We ran GGA-PBE on CdZn2SSe2 (I-4m2) (at the lattice parameters of MgZn2SSe2) and found that its calculated smallest direct gap is 1.107 eV.
We ran r²SCAN on defect chalcopyrite cadmium gallium telluride (remark: doubtful: it includes the strain energy of another functional's geometry) and found that its formation energy is -0.46 eV per atom.
We ran AM05 on AgAl3 (I4/mmm) and found that its volume is 16.4 Å³ per atom.
We ran rev-vdW-DF2 on silver bismuth telluride (R-3m) and found that its volume is 30.3 Å³ per atom. Measurements on AgBiTe2 (P-3m1) find a volume of 29.89 Å³/atom (diffraction).
When ZB gallium(III) arsenide ((001) biaxial strain, ε = +3%) is calculated with GGA-PBEsol, the transverse speed of sound in a polycrystal is 2.818 km/s and the elastic Debye temperature is 324.5 K. Measurements on unstrained GaAs (F-43m) find a transverse speed of sound of 3.35 km/s (300 K). Measurements on unstrained GaAs (zincblende, F-43m) find a Debye temperature of 344 K (300 K).
When InAl2P3 (P3m1) is calculated with GGA-PBEsol, the lowest optical phonon at the zone centre (negative if imaginary) is 63.06 cm⁻¹, the mean lattice thermal conductivity at 300 K is 30.85 W/(m K), the lattice thermal conductivity across the c axis at 300 K is 37.56 W/(m K), the lattice thermal conductivity along the c axis at 300 K is 17.44 W/(m K) and the mean lattice thermal conductivity at 300 K with a single isotope of each element is 30.92 W/(m K).
When Mn2B (I4/mcm) is calculated with r²SCAN (remark: doubtful: it includes the strain energy of another functional's geometry), the formation energy is -0.13 eV per atom. Measurements on Mn2B (I4/mcm) find a formation enthalpy of -91.6 kJ/mol (tetragonal, 298 K).
When LaNi2Ge2 (I4/mmm) is calculated with GGA-PBEsol (remark: without LO-TO splitting), the highest zone-center phonon is 244 cm⁻¹.